According to PBE+D3(BJ), a two-dimensional crystal of orthorhombic WTe₂ (1L) has a work function of 4.35 eV. Experiment gives WTe2 (Pmn21) a work function of 4.9 eV ((001) face, laser ARPES).
According to DFT (PBE), a two-dimensional crystal of 2H-TaS₂ (1L) has a work function of 6.00 eV. In the lab, TaS2 (P63/mmc) shows a work function of 5.6 eV.
According to r2SCAN meta-GGA, the face-centered tetragonal In(001) surface (13.6 Å thick layer) (remark: doubtful) has a work function of 4.12 eV. When In (tetragonal, In type, I4/mmm) is measured, the work function is 4.08 eV.
According to DFT (PBEsol), the tetragonal HfPdBi(110) surface (I4mm, #107) (14.3 Å thick layer) has a work function of 4.05 eV.
At the DFT (PBEsol) level, the tetragonal Ag₂NiSn(100) surface (P4/nmm, #129) (8.3 Å thick layer) shows a work function of 4.46 eV.
According to RPBE, the face-centered cubic La(311) surface (10.8 Å thick layer) has a work function of 2.78 eV. As measured, La (P63/mmc) has a work function of 3.3 eV (value at 0 K).
At the PW91 level, the tetragonal TiRuNiGa(110) surface (P4mm, #99) (4.3 Å thick layer) shows a work function of 4.34 eV.
According to r2SCAN meta-GGA, the orthorhombic CoNiSi₂(010) surface (Pmn2₁, #31) (5.2 Å thick layer) has a work function of 5.04 eV.